{"formula": "Cu4S3Br", "sg": "Pmn21", "xc": "r²SCAN", "E_f [eV per atom]": -0.31}
{"formula": "Fe5Sb4", "sg": "Imm2", "xc": "r²SCAN", "E_f [eV per atom]": 0.11}
{"formula": "Hf4TiC5", "sg": "R-3m", "xc": "r²SCAN", "E_f [eV per atom]": -1.04}
{"formula": "Sc2Mg", "sg": "Cmcm", "xc": "r²SCAN", "E_f [eV per atom]": -0.02}
{"formula": "NaBaAlH6", "sg": "Pnma", "xc": "r²SCAN", "E_f [eV per atom]": -0.41}
{"formula": "ScZnAl", "sg": "P63/mmc", "xc": "r²SCAN", "E_f [eV per atom]": -0.47}
{"formula": "Hf2PbC", "sg": "P63/mmc", "xc": "r²SCAN", "E_f [eV per atom]": -0.72}
{"formula": "Na2UO4", "sg": "Pbca", "measured": "Na2UO4 (Pbam): formation enthalpy -1890 kJ/mol, or -2.798 eV/atom (298.15 K, solution calorimetry)", "xc": "r²SCAN", "E_f [eV per atom]": -2.80}
{"formula": "Zr3GeO8", "sg": "I-42m", "xc": "r²SCAN", "E_f [eV per atom]": -3.27}
{"formula": "FeNiSb4", "sg": "P2/m", "xc": "r²SCAN", "E_f [eV per atom]": -0.06}
{"formula": "Ca2NiAlO5", "sg": "Ima2", "xc": "r²SCAN", "E_f [eV per atom]": -2.67}
{"formula": "SrPdSn3", "sg": "I4mm", "xc": "r2SCAN+rVV10", "E_f [eV per atom]": -0.62}